ordered PbSe₀.₅Te₀.₅ (R3̄m), (0001) plane strained biaxially by -0.5%; PET-OMat-S (machine-learned potential) (remark: without LO-TO splitting); highest-frequency Γ mode without LO–TO splitting 121 cm-1
cubic CsCdCl₃ (Pm3̄m), (001) plane strained biaxially by +2%; GGA-PBEsol (remark: without LO-TO splitting); highest-frequency Γ mode without LO–TO splitting 251 cm-1
half-Heusler ScNiBi (F-43m); DFT-LDA (remark: without LO-TO splitting); highest-frequency Γ mode without LO–TO splitting 228 cm-1
C1 O8 Ti3 (R3m); SevenNet-l3i5+D3(BJ) (machine-learned potential) (remark: without LO-TO splitting); highest-frequency Γ mode without LO–TO splitting 1192 cm-1
TaGe (P63/mmc); GGA-PBEsol (remark: without LO-TO splitting); highest-frequency Γ mode without LO–TO splitting 305 cm-1
Au2CuAl (I-4m2); PET-MAD-S 1.6 (machine-learned potential) (remark: without LO-TO splitting); highest-frequency Γ mode without LO–TO splitting 217 cm-1
Hf2NbVSi4 (Pmmm); PET-OMAD-S (machine-learned potential) (remark: without LO-TO splitting); highest-frequency Γ mode without LO–TO splitting 391 cm-1
Ag1 Ti2 (I4/mmm), +3% [110] uniaxial strain, lateral dimensions fixed; EAM (force field) (remark: without LO-TO splitting); highest-frequency Γ mode without LO–TO splitting 232 cm-1
Co2 Cu3 Ni1 (P3̄m1); EAM (force field) (remark: without LO-TO splitting); highest-frequency Γ mode without LO–TO splitting 254 cm-1
Al2 N5 Sc2 Y1 (I4mm); PET-MAD-S 1.6 (machine-learned potential) (remark: without LO-TO splitting); highest-frequency Γ mode without LO–TO splitting 752 cm-1
Co1 Fe2 Pd1 (P2/m); PET-OMat-S (machine-learned potential) (remark: without LO-TO splitting); highest-frequency Γ mode without LO–TO splitting 283 cm-1
ordered CuGa₀.₅In₀.₅O₂ (P3̄m1); GGA-PBEsol (remark: without LO-TO splitting); highest-frequency Γ mode without LO–TO splitting 724 cm-1
GeSi4C4Sn (Imm2); MACE-MPA-0 (machine-learned potential) (remark: without LO-TO splitting); highest-frequency Γ mode without LO–TO splitting 732 cm-1
GeSn2SiO8 (C2/m); MACE-MPA-0 (machine-learned potential) (remark: without LO-TO splitting); highest-frequency Γ mode without LO–TO splitting 779 cm-1
wurtzite CdO (P6₃mc); GGA-PBE (remark: without LO-TO splitting); highest-frequency Γ mode without LO–TO splitting 420 cm-1 [experiment: CdO (rocksalt, Fm-3m): highest zone-centre phonon = 262 cm⁻¹ (infrared measurements)]
CO2 (P6222); GGA-PBE (remark: without LO-TO splitting); highest-frequency Γ mode without LO–TO splitting 1183 cm-1 [experiment: CO2 (alpha-CO2 (cubic), Pa-3): highest zone-centre phonon = 2344 cm⁻¹ (film, 65 K, infrared transmission spectroscopy)]
Ba3Ti2SnO9 (Pmm2); rigid-ion Morse (force field) (remark: doubtful; without LO-TO splitting); highest-frequency Γ mode without LO–TO splitting 705 cm-1
ordered In₀.₈Ga₀.₂As₀.₄Sb₀.₆ (I4̄m2); GGA-PBE (remark: without LO-TO splitting); highest-frequency Γ mode without LO–TO splitting 212 cm-1
Ag1 Br4 Sc1 (P2/m); DFT-LDA (remark: without LO-TO splitting); highest-frequency Γ mode without LO–TO splitting 272 cm-1
ordered TiSe₀.₅Te₁.₅ (P3m1); rev-vdW-DF2 (remark: without LO-TO splitting); highest-frequency Γ mode without LO–TO splitting 278 cm-1
In1 O3 Sc1 (Pm3̄m); revPBE (remark: without LO-TO splitting); highest-frequency Γ mode without LO–TO splitting 616 cm-1
S (P3₂21); r2SCAN+D3(BJ) (remark: without LO-TO splitting); highest-frequency Γ mode without LO–TO splitting 483 cm-1 [experiment: S (orthorhombic (rhombic), Fddd): highest zone-centre phonon = 473 cm⁻¹ (polycrystal, 300 K, Raman-active Ag internal mode, Raman scattering)]
Mo3 Nb1 (Pm3̄m); GGA-PBEsol (remark: without LO-TO splitting); highest-frequency Γ mode without LO–TO splitting 250 cm-1
Ga4Sb3N (P-43m); r²SCAN (remark: without LO-TO splitting); highest-frequency Γ mode without LO–TO splitting 412 cm-1
ordered NbAs₀.₅P₀.₅ (Imm2); PET-OMAD-S (machine-learned potential) (remark: without LO-TO splitting); highest-frequency Γ mode without LO–TO splitting 361 cm-1
xenotime YPO4 (I41/amd); GGA-PBE (remark: without LO-TO splitting); highest-frequency Γ mode without LO–TO splitting 1007 cm-1 [experiment: highest zone-centre phonon = 1058 cm⁻¹ (Raman)]
rock-salt SnSb, +0.5% uniaxial deformation along [001]; r²SCAN (remark: without LO-TO splitting); highest-frequency Γ mode without LO–TO splitting 73 cm-1
La1 Na1 O6 Zr2 (Amm2); MACE-MPA-0 (machine-learned potential) (remark: without LO-TO splitting); highest-frequency Γ mode without LO–TO splitting 775 cm-1
MgZnF4 (I41/amd); SevenNet-0 (machine-learned potential) (remark: without LO-TO splitting); highest-frequency Γ mode without LO–TO splitting 439 cm-1
B2 TiPt (Pm-3m); GGA-PBE (remark: without LO-TO splitting); highest-frequency Γ mode without LO–TO splitting 138 cm-1
C1 Ge2 Te6 (C222); MACE-MPA-0 (machine-learned potential) (remark: without LO-TO splitting); highest-frequency Γ mode without LO–TO splitting 399 cm-1
Hf3 N8 Si3 (R3); PET-OMat-S+D3(BJ) (machine-learned potential) (remark: without LO-TO splitting); highest-frequency Γ mode without LO–TO splitting 913 cm-1